Computed values

When Fe3CoSi4 (space group R3) is calculated with HSE12, the DOS within ~0.4 eV of E$_{F}$ is 0.150 states/eV per atom, the spin polarisation near the Fermi level is 44.97 % and the largest atomic spin magnetic moment is 1.862 Bohr magnetons.
When a neutral vacant Pt site (site 1 of 5) in NbMoPt$_{14}$ (space group P4/mmm, tetragonal) (32-atom cell, from the pure elements) is calculated with r2SCAN+SOC (remark: doubtful: it includes the strain energy of another functional's geometry), the E$_{form}$ is 0.88 eV.
When a (1 1 0)-oriented surface of Ti$_{2}$WRh (space group P4/mmm, tetragonal) (8.7 Å film) is calculated with PET-OMat-S (machine-learned potential), the surface energy γ is 2.31 J/m2.
We ran HSE06 on Ir substituting for Ru in Ru2FeAl (space group R-3m) (1 in 16) and found that its substitution energy E$_{sub}$ is -0.82 eV.
We ran r²SCAN on a (0 1 0)-oriented surface of Na$_{2}$AuCoO$_{4}$ (space group Amm2, orthorhombic) (3.6 Å film) (remark: not the ground state) and found that its surface energy γ is 0.25 J/m2.
When the (010) surface of Pb5S2SeTe2 (space group Imm2) (9.3 Å film) is calculated with LDA, the calculated minimum direct energy gap is 0.875 eV.
We ran r²SCAN on SrCa$_{3}$Rh (space group R-3m, rhombohedral) and found that its DOS within ~0.4 eV of E$_{F}$ is 0.724 states/eV per atom.
When Pd$_{2}$NiAu (space group P4/mmm, tetragonal) is calculated with r2SCAN+rVV10, the net spin moment is 0.39 μB/atom.
We ran r²SCAN on Ti substituting for Y in Ba2CaYTe4 (space group P2/m) (1 in 4) and found that its DOS within ~0.4 eV of E$_{F}$ is 0.305 states/eV per atom, its spin polarisation near the Fermi level is 12.94 %, its total magnetization of the cell is 2.256 Bohr magnetons and its largest atomic spin magnetic moment is 2.013 Bohr magnetons.
When Y at the Ti position in B11 TiAg (1 in 16) is calculated with TPSS (remark: doubtful: it includes the strain energy of another functional's geometry), the substitution energy E$_{sub}$ is 0.84 eV.
We ran GGA-PBEsol on CoAsO4 (space group Imma) (remark: doubtful) and found that its directional harmonic mean hole mass ⟨1/m$_{h}$*⟩⁻¹ is 3.630 m_0.
We ran r²SCAN on Pb at the Si position (4-fold site) in La$_{2}$TiRh$_{4}$Si$_{3}$ (space group C222, orthorhombic) (1 in 9) and found that its DOS within ~0.4 eV of E$_{F}$ is 0.646 states/eV per atom.
When a neutral vacant As site (site 3 of 3) in Al$_{4}$PAs$_{3}$ (space group Pmn2$_{1}$, orthorhombic) (32-atom cell, from the pure elements) is calculated with r²SCAN, the E$_{form}$ is 4.49 eV.
We ran WC on C substituting for N in Hf2InN (space group R-3m) (1 in 7) (remark: doubtful: it includes the strain energy of another functional's geometry) and found that its substitution energy E$_{sub}$ is 1.59 eV.
We ran r2SCAN+rVV10 on GeSe (germanium(II) selenide) (space group Amm2, orthorhombic) and found that its atomic volume is 23.9 Å^3/atom. In the lab, GeSe (Pnma) shows a volume of 22.57 Å³/atom (diffraction).
When a neutral vacant La site (13-fold site) in La$_{9}$In$_{3}$O$_{2}$ (space group P-3m1, trigonal) (28-atom cell, from the pure elements) is calculated with SevenNet-0 (machine-learned potential), the E$_{form}$ is 0.07 eV.
When Cd$_{4}$ZnSe$_{2}$Te$_{3}$ (space group Imm2, orthorhombic) is calculated with Stillinger-Weber (force field) (remark: without LO-TO splitting), the highest Γ-point phonon frequency is 265 1/cm.
When Ti$_{2}$V$_{3}$Ir (space group R-3m, rhombohedral) is calculated with r2SCAN+SOC, the DOS within ~0.4 eV of E$_{F}$ is 0.662 states/eV per atom.
We ran mBEEF on the (110) surface of Hf4CoAg (space group P4/mmm) (4.5 Å film) (remark: doubtful: it includes the strain energy of another functional's geometry) and found that its surface energy γ is 1.83 J/m2.
When Ir at the Zn position in kesterite CZGeS (1 in 4) is calculated with GGA-PBEsol (remark: doubtful), the substitution energy E$_{sub}$ is 2.84 eV.
We ran PBEsol+DMFT on ZnIn$_{2}$VO$_{6}$ (space group P1, triclinic) and found that its largest long-lived d-shell local moment in the paramagnetic state is 0.995 Bohr magnetons and its maximum short-time (τ = 0) d-shell moment is 1.542 Bohr magnetons.
When a (0 1 0)-oriented surface of AgInSe$_{2}$ (AISe) (space group Pna2$_{1}$, orthorhombic) (12.8 Å film) is calculated with r²SCAN, the calculated minimum direct energy gap is 1.121 eV. Experiment gives bulk AgInSe2 (I-42d) a band gap of 1.2 eV (polycrystal, 295 K, optical transmittance).
When a neutral Ru interstitial in K$_{4}$RuN$_{6}$O$_{12}$ (space group R-3, rhombohedral) (46-atom cell) is calculated with HSEsol, the calculated largest spacing between adjacent energy levels near the Fermi level is 2.233 eV and the calculated HOMO-LUMO energy gap ΔE$_{HL}$ is 2.233 eV.
We ran GGA-PBEsol on Co at the Hg position in cinnabar mercury(II) telluride (1 in 12) (remark: doubtful: the moment doesn't fit the electron count, so bands are partly filled on this k-mesh) and found that its total magnetization of the cell is 2.841 Bohr magnetons and its largest atomic spin magnetic moment is 1.851 Bohr magnetons.
We ran GGA-PBEsol on the (100) surface of CsTlCu2Cl4 (space group I222) (7.4 Å film) and found that its calculated minimum direct energy gap is 3.003 eV.
We ran MS-B86bl on a (11-20)-oriented surface of SrBeAsH (space group P3m1, trigonal) (4.0 Å film) (remark: doubtful: it includes the strain energy of another functional's geometry) and found that its surface energy γ is 0.62 J/m2.
We ran GGA-PBEsol on a (0 0 1)-oriented surface of Au$_{3}$In$_{2}$Bi$_{2}$ (space group C2/m, monoclinic) (5.7 Å film) and found that its surface energy γ is 0.30 J/m2.
When Hf$_{2}$CSi (space group P6$_{3}$/mmc, hexagonal) is calculated with GGA-PBEsol, the DOS within ~0.2 eV of E$_{F}$ is 0.311 states/eV per atom, the isotropic shear modulus μ (Hill approximation) is 115.6 GPa, the VRH Young's modulus is 283.7 GPa, the second-order elastic constant C$_{11}$ is 303.7 GPa, the second-order elastic constant C$_{12}$ is 85.13 GPa and the second-order elastic constant C$_{13}$ is 118.0 GPa.
When Cu$_{3}$AgPb$_{2}$Te$_{6}$ (space group P1, triclinic) is calculated with GGA-PBEsol, the calculated energy band gap is 0.00 eV.
When Ta$_{4}$Rh$_{3}$ (space group P6/mmm, hexagonal) is calculated with r²SCAN, the lattice parameter along the a axis is 5.138 Å and the c-axis lattice parameter is 4.947 Å.
We ran WC on Al at the Ga position in In$_{3}$Ga$_{2}$N$_{5}$ (space group I-4m2, tetragonal) (1 in 10) and found that its calculated largest spacing between adjacent energy levels near the Fermi level is 0.237 eV and its calculated HOMO-LUMO energy gap ΔE$_{HL}$ is 0.237 eV.
We ran r2SCAN+rVV10 on ZnAs2 (space group P21/c) and found that its formation energy is -0.20 eV atom⁻¹. When ZnAs2 (P21/c) is measured, the formation enthalpy is -73.61 kJ/mol, or -0.2543 eV/atom (emf of a molten-salt cell).